formula  symmetry  case  functional  result  measured
β-cristobalite SiO2  I-42d, no. 122  +1.5% biaxial strain in the (100) plane  PET-MAD-S 1.6+D3(BJ) (machine-learned potential)  strain energy Es 2.693 meV atom⁻¹; average in-plane stress (tensile positive) 1.818 GPa  -
CdSe  I4/m, no. 87  -  CAM-B3LYP  cell volume per atom 35 Å3/atom  CdSe (P63mc): volume 28.05 Å³/atom (diffraction)
BeGeAs2  I-42d  -  PET-OMAD-S (machine-learned potential)  bulk modulus K 70 GPa  -
TiNiP  P63/mmc, no. 194  -  r2SCAN  density ρ 5.807 g cm⁻³; average nearest-neighbor distance 2.312 Å; unit-cell edge length a 3.660 Å; c lattice constant 6.779 Å; average distance from the Ti site to its 12 nearest neighbors 2.709 Å  -